Computed values

[DFT (LDA)] ordered Ga0.5Al0.5P0.5Sb0.5 in Pmm2, No. 25: G_VRH = 38.49 GPa, Young's modulus (Voigt–Reuss–Hill average) = 97.75 GPa, VRH Poisson's ratio = 0.270, theoretical Vickers hardness (Hv, empirical model) = 5.813 GPa, speed of sound (longitudinal, polycrystalline) = 5.296 km s⁻¹
[MACE-MPA-0 (machine-learned potential)] ordered Co5Si0.5Ge0.5 in Imm2, No. 44: G_VRH = 73.25 GPa, Young's modulus (Voigt–Reuss–Hill average) = 195.4 GPa, highest Gamma-point phonon wavenumber of the calculated cell = 280.9 cm⁻¹, mixing energy relative to Co5Si and Co5Ge in the P-62m structure = 0.921 meV atom⁻¹, VRH Poisson's ratio = 0.334, speed of sound (longitudinal, polycrystalline) = 5.808 km s⁻¹
[PET-MAD-S 1.6+D3(BJ) (machine-learned potential)] InGaAlN3 in P3m1, No. 156: G_VRH = 87.73 GPa, Young's modulus (Voigt–Reuss–Hill average) = 226.3 GPa, C11 = 319.7 GPa, C12 = 111.9 GPa, C13 = 91.61 GPa, C33 = 390.0 GPa
[GFN1-xTB (tight binding)] ordered In0.2Ga0.8As in R3m, No. 160: G_VRH = 26.07 GPa, Young's modulus (Voigt–Reuss–Hill average) = 68.03 GPa, C11 = 96.34 GPa, C12 = 40.06 GPa, C13 = 35.52 GPa, C33 = 108.7 GPa
[PET-OMAD-S+D3(BJ) (machine-learned potential)] Sr3PBr3 in Pm-3m, No. 221: G_VRH = 22.43 GPa, Young's modulus (Voigt–Reuss–Hill average) = 56.36 GPa, C11 = 98.65 GPa, C12 = 8.53 GPa, C44 = 13.49 GPa, VRH Poisson's ratio = 0.257
[PET-OMAD-S+D3(BJ) (machine-learned potential)] LaYSe4 in C2/m, No. 12: G_VRH = 18.73 GPa, Young's modulus (Voigt–Reuss–Hill average) = 50.75 GPa, highest Gamma-point phonon wavenumber of the calculated cell = 259.9 cm⁻¹, VRH Poisson's ratio = 0.354, speed of sound (longitudinal, polycrystalline) = 3.812 km s⁻¹, vt (polycrystal) = 1.810 km s⁻¹
[PET-MAD-S 1.6+D3(BJ) (machine-learned potential)] LaHAt2 in P63/mmc, No. 194: G_VRH = 14.90 GPa, Young's modulus (Voigt–Reuss–Hill average) = 37.44 GPa, C11 = 69.04 GPa, C12 = 24.96 GPa, C13 = 8.75 GPa, C33 = 31.44 GPa
[PET-OMAD-S (machine-learned potential)] IrPt in P4/nmm, No. 129: G_VRH = 132.2 GPa, Young's modulus (Voigt–Reuss–Hill average) = 346.4 GPa, C11 = 533.9 GPa, C12 = 170.6 GPa, C13 = 227.8 GPa, C33 = 427.9 GPa
[PET-OMAD-S (machine-learned potential)] VPtGa in F-43m: G_VRH = 52.98 GPa, Young's modulus (Voigt–Reuss–Hill average) = 143.8 GPa, C11 = 214.0 GPa, C12 = 144.7 GPa, C44 = 70.40 GPa, VRH Poisson's ratio = 0.357
[MACE-MPA-0+D3(BJ) (machine-learned potential)] GaZn2SbSO5 in P1, No. 1: G_VRH = 51.80 GPa, Young's modulus (Voigt–Reuss–Hill average) = 136.8 GPa, VRH Poisson's ratio = 0.321, speed of sound (longitudinal, polycrystalline) = 5.783 km s⁻¹, vt (polycrystal) = 2.971 km s⁻¹, θD from elastic constants = 429.3 K
[PET-OMat-S (machine-learned potential)] Hf2ZrTi6CN2 in Cm, No. 8: G_VRH = 70.04 GPa, Young's modulus (Voigt–Reuss–Hill average) = 178.7 GPa, highest Gamma-point phonon wavenumber of the calculated cell = 645.6 cm⁻¹, mixing energy relative to Zr3Ti6CN2 and Hf3Ti6CN2 in the C2/m structure = 0.945 meV atom⁻¹, VRH Poisson's ratio = 0.276, speed of sound (longitudinal, polycrystalline) = 5.667 km s⁻¹
[PET-OMat-S (machine-learned potential)] WPt2Cu in P4/mmm, No. 123: G_VRH = 87.89 GPa, Young's modulus (Voigt–Reuss–Hill average) = 231.7 GPa, C11 = 372.0 GPa, C12 = 107.9 GPa, C13 = 176.2 GPa, C33 = 256.1 GPa
[PET-OMat-S (machine-learned potential)] Pb3GeSe4 in P4/mmm, No. 123: G_VRH = 23.91 GPa, Young's modulus (Voigt–Reuss–Hill average) = 61.63 GPa, C11 = 80.54 GPa, C12 = 52.03 GPa, C13 = 14.43 GPa, C33 = 114.8 GPa
[PET-OMat-S (machine-learned potential)] MgCdSnS3 in P3m1: G_VRH = 29.37 GPa, Young's modulus (Voigt–Reuss–Hill average) = 76.42 GPa, C11 = 100.9 GPa, C12 = 42.67 GPa, C13 = 45.40 GPa, C33 = 107.2 GPa
[PET-MAD-S 1.6 (machine-learned potential)] Pd3Au3Cu3InSn2 in P-1, No. 2: G_VRH = 31.16 GPa, Young's modulus (Voigt–Reuss–Hill average) = 86.06 GPa, highest Gamma-point phonon wavenumber of the calculated cell = 190.3 cm⁻¹, mixing energy relative to PdAuCuIn and PdAuCuSn in the Pmmm structure = 1.644 meV atom⁻¹, VRH Poisson's ratio = 0.381, speed of sound (longitudinal, polycrystalline) = 3.617 km s⁻¹
[PET-MAD-S 1.6 (machine-learned potential)] ordered TlGaSTe0.5Se0.5 in Pm, No. 6: G_VRH = 14.47 GPa, Young's modulus (Voigt–Reuss–Hill average) = 35.15 GPa, VRH Poisson's ratio = 0.214, speed of sound (longitudinal, polycrystalline) = 2.504 km s⁻¹, vt (polycrystal) = 1.510 km s⁻¹, θD from elastic constants = 166.2 K
[PET-OMat-S (machine-learned potential)] K2InBiI4Br2 in P1: G_VRH = 3.76 GPa, Young's modulus (Voigt–Reuss–Hill average) = 10.10 GPa, highest Gamma-point phonon wavenumber of the calculated cell = 127.2 cm⁻¹, mixing energy relative to K2InBiBr6 and K2InBiI6 in the R3 structure = 4.363 meV atom⁻¹, VRH Poisson's ratio = 0.342, speed of sound (longitudinal, polycrystalline) = 2.018 km s⁻¹
[DFT-HSE06] ordered Ba0.75Ca0.25Si2 in R32, No. 155: G_VRH = 38.43 GPa, Young's modulus (Voigt–Reuss–Hill average) = 94.99 GPa, highest Gamma-point phonon wavenumber of the calculated cell = 410.3 cm⁻¹, mixing energy relative to BaSi2 and CaSi2 in the P4332 structure = 2.634 meV atom⁻¹, VRH Poisson's ratio = 0.236, speed of sound (longitudinal, polycrystalline) = 5.367 km s⁻¹
[PET-OMAD-S (machine-learned potential)] α-Ti: G_VRH = 47.73 GPa, Young's modulus (Voigt–Reuss–Hill average) = 124.9 GPa, C11 = 174.6 GPa, C12 = 79.09 GPa, C13 = 68.97 GPa, C33 = 195.8 GPa; vs measured: shear modulus 43.4 GPa (single crystal, Hill average of measured single-crystal constants), Young's modulus 120 GPa (hcp), C11 162 GPa (hcp alpha, single crystal, ultrasonic), C12 92 GPa (α, hexagonal close-packed, single crystal, 298 K, adiabatic), C13 69 GPa (hcp alpha, single crystal, ultrasonic), C33 180.7 GPa (α, hexagonal close-packed, single crystal, 298 K, adiabatic)
[MACE-MPA-0 (machine-learned potential)] Hf5ZrC2 in C2/m: G_VRH = 34.31 GPa, Young's modulus (Voigt–Reuss–Hill average) = 93.85 GPa, highest Gamma-point phonon wavenumber of the calculated cell = 543.3 cm⁻¹, mixing energy relative to Zr3C and Hf3C in the Immm structure = 1.152 meV atom⁻¹, VRH Poisson's ratio = 0.367, speed of sound (longitudinal, polycrystalline) = 3.769 km s⁻¹
[vdW-DF3-opt1] ordered Ba0.5Ca0.5As in P-6m2, No. 187: G_VRH = 24.09 GPa, Young's modulus (Voigt–Reuss–Hill average) = 61.08 GPa, C11 = 73.05 GPa, C12 = 35.14 GPa, C13 = 25.57 GPa, C33 = 76.61 GPa
[PET-OMAD-S (machine-learned potential)] In3GaAl2N6 in P3m1, No. 156: G_VRH = 69.97 GPa, Young's modulus (Voigt–Reuss–Hill average) = 182.6 GPa, C11 = 249.8 GPa, C12 = 110.0 GPa, C13 = 93.20 GPa, C33 = 313.2 GPa
[PET-OMAD-S (machine-learned potential)] InAl5As3Sb3 in P3m1: G_VRH = 29.10 GPa, Young's modulus (Voigt–Reuss–Hill average) = 74.16 GPa, C11 = 98.47 GPa, C12 = 34.66 GPa, C13 = 29.69 GPa, C33 = 107.7 GPa
[PET-OMat-S (machine-learned potential)] Sn2Ge7Si3 in P3m1, No. 156: G_VRH = 36.73 GPa, Young's modulus (Voigt–Reuss–Hill average) = 90.28 GPa, C11 = 105.3 GPa, C12 = 33.92 GPa, C13 = 23.69 GPa, C33 = 126.7 GPa
[DFT-PBEsol] Ta3Nb3As3SbP2 in C2, No. 5: G_VRH = 96.27 GPa, Young's modulus (Voigt–Reuss–Hill average) = 245.6 GPa, highest Gamma-point phonon wavenumber of the calculated cell = 368.7 cm⁻¹, mixing energy relative to TaNbAsP and TaNbAsSb in the Imm2 structure = 42.41 meV atom⁻¹, VRH Poisson's ratio = 0.275, speed of sound (longitudinal, polycrystalline) = 5.595 km s⁻¹
[PET-MAD-S 1.6 (machine-learned potential)] ordered LaCuGe0.5Si0.5 in P4mm, No. 99: G_VRH = 34.33 GPa, Young's modulus (Voigt–Reuss–Hill average) = 85.62 GPa, C11 = 106.2 GPa, C12 = 28.00 GPa, C13 = 37.61 GPa, C33 = 89.38 GPa
[rigid-ion Morse (force field)] Ca2SiGeO6 in Fm-3m: G_VRH = 114.9 GPa, Young's modulus (Voigt–Reuss–Hill average) = 294.5 GPa, highest Gamma-point phonon wavenumber of the calculated cell = 999.9 cm⁻¹, VRH Poisson's ratio = 0.281, speed of sound (longitudinal, polycrystalline) = 9.099 km s⁻¹, vt (polycrystal) = 5.020 km s⁻¹
[PET-OMat-S (machine-learned potential)] ordered Mg0.375Hg0.625S0.75Se0.25 in P3m1, No. 156: G_VRH = 16.45 GPa, Young's modulus (Voigt–Reuss–Hill average) = 44.33 GPa, C11 = 71.48 GPa, C12 = 40.84 GPa, C13 = 32.37 GPa, C33 = 81.92 GPa
[PET-OMAD-S (machine-learned potential)] MgBeGe2As4 in I-4: G_VRH = 30.71 GPa, Young's modulus (Voigt–Reuss–Hill average) = 78.96 GPa, C11 = 88.18 GPa, C12 = 47.73 GPa, C13 = 47.49 GPa, C33 = 90.85 GPa
[BEEF-vdW] HfSn2PtS8 in C2/m, No. 12: G_VRH = 25.71 GPa, Young's modulus (Voigt–Reuss–Hill average) = 63.53 GPa, VRH Poisson's ratio = 0.235, speed of sound (longitudinal, polycrystalline) = 3.812 km s⁻¹, vt (polycrystal) = 2.243 km s⁻¹
[DFT-PBEsol] Sn4C3Ge in I-42m: G_VRH = 64.02 GPa, Young's modulus (Voigt–Reuss–Hill average) = 159.2 GPa, C11 = 164.9 GPa, C12 = 72.60 GPa, C13 = 75.35 GPa, C33 = 154.7 GPa
[MACE-MPA-0 (machine-learned potential)] CuPt4 in I4/m: G_VRH = 63.52 GPa, Young's modulus (Voigt–Reuss–Hill average) = 174.3 GPa, C11 = 297.8 GPa, C12 = 186.3 GPa, C13 = 199.1 GPa, C33 = 279.3 GPa